| formula | symmetry | case | experiment | functional | result |
|---|---|---|---|---|---|
| SrGeOSe$_2$ | P2$_1$2$_1$2$_1$ | - | density 4.6 g/cm³ (orthorhombic, X-ray diffraction) | DFT (r2SCAN) | a-axis lattice constant 4.697 Å; b 8.379 Å; length of lattice vector c 12.66 Å; crystallographic density D$_x$ 4.454 g/cm³; mean nearest-neighbor separation 2.138 Å |
| C2H12F6N6Ti | C2/m | - | - | HSE06+D3 | a-axis lattice constant 12.82 Å; b 7.346 Å; length of lattice vector c 6.047 Å; crystallographic density D$_x$ 1.811 g/cm³; mean nearest-neighbor separation 1.253 Å; conventional unit-cell parameter β 114.7 ° |
| Ce$_2$GeCl$_2$ | P$\bar{3}$m1 | - | - | rev-vdW-DF2 | a-axis lattice constant 4.215 Å; length of lattice vector c 9.057 Å; crystallographic density D$_x$ 5.050 g/cm³; mean nearest-neighbor separation 2.898 Å; distance from germanium to the closest atom in its first coordination shell 2.962 Å; maximum first-shell bond length around germanium 2.962 Å |
| ordered W$_{0.25}$Mo$_{0.75}$N | C2/m | +1% uniaxial strain along [001] | - | DFT (r2SCAN) | a-axis lattice constant 12.40 Å; b 2.846 Å; length of lattice vector c 5.000 Å; crystallographic density D$_x$ 10.83 g/cm³; mean nearest-neighbor separation 2.162 Å; distance from nitrogen to the closest atom in its first coordination shell 2.150 Å |
| Zr$_2$PtNiSi$_4$ | Pm | +3% biaxial strain in the (100) plane | - | DFT (r2SCAN) | a-axis lattice constant 5.882 Å; b 3.147 Å; length of lattice vector c 7.088 Å; crystallographic density D$_x$ 6.942 g/cm³; mean nearest-neighbor separation 2.514 Å; distance from nickel to the closest atom in its first coordination shell 2.379 Å |
| CaAl$_2$As$_2$ | R$\bar{3}$m | - | - | DFT (r2SCAN) | a-axis lattice constant 3.976 Å; length of lattice vector c 25.51 Å; crystallographic density D$_x$ 3.478 g/cm³; mean nearest-neighbor separation 2.615 Å |
| ZnMn$_2$CrO$_6$ | R3 | +0.75% biaxial strain in the (0001) plane | - | DFT (r2SCAN) | a-axis lattice constant 5.026 Å; length of lattice vector c 13.46 Å; crystallographic density D$_x$ 5.470 g/cm³; mean nearest-neighbor separation 1.944 Å; distance from manganese to the closest atom in its first coordination shell 1.926 Å; maximum first-shell bond length around manganese 2.030 Å |
| Sn$_6$S$_2$PoTe$_3$ | C2/m | +0.75% uniaxial strain along [010] | - | DFT (r2SCAN) | a-axis lattice constant 7.545 Å; b 13.58 Å; length of lattice vector c 7.605 Å; crystallographic density D$_x$ 6.223 g/cm³; mean nearest-neighbor separation 2.935 Å; distance from polonium to the closest atom in its first coordination shell 3.186 Å |
| Fe$_2$Pd$_2$Ni$_5$ | C2/m | +1.5% biaxial strain in the (010) plane | - | DFT (PBEsol) | a-axis lattice constant 10.92 Å; b 3.500 Å; length of lattice vector c 5.827 Å; crystallographic density D$_x$ 9.704 g/cm³; mean nearest-neighbor separation 2.471 Å; distance from iron to the closest atom in its first coordination shell 2.426 Å |
| PtPd3Ni2Si3 | Amm2 | +1.5% biaxial strain in the (001) plane | - | DFT (r2SCAN) | a-axis lattice constant 3.629 Å; b 10.71 Å; length of lattice vector c 6.180 Å; crystallographic density D$_x$ 9.902 g/cm³; mean nearest-neighbor separation 2.363 Å; distance from palladium to the closest atom in its first coordination shell 2.358 Å |
| ordered GaP$_{0.4}$As$_{0.2}$Sb$_{0.4}$ | I$\bar{4}$m2 | - | - | DFT (r2SCAN) | a-axis lattice constant 4.079 Å; length of lattice vector c 28.84 Å; crystallographic density D$_x$ 5.045 g/cm³; mean nearest-neighbor separation 2.477 Å |
| n-butane (C$_4$H$_{10}$) | - | - | a = 5.708, b = 5.174, c = 7.87 Å (65 K, neutron powder diffraction, on the paper's own axes) | HSE06+D3 | a-axis lattice constant 5.618 Å; crystallographic density D$_x$ 0.895 g/cm³; mean nearest-neighbor separation 1.093 Å; conventional unit-cell parameter β 105.4 °; distance from carbon to the closest atom in its first coordination shell 1.091 Å; maximum first-shell bond length around carbon 1.096 Å |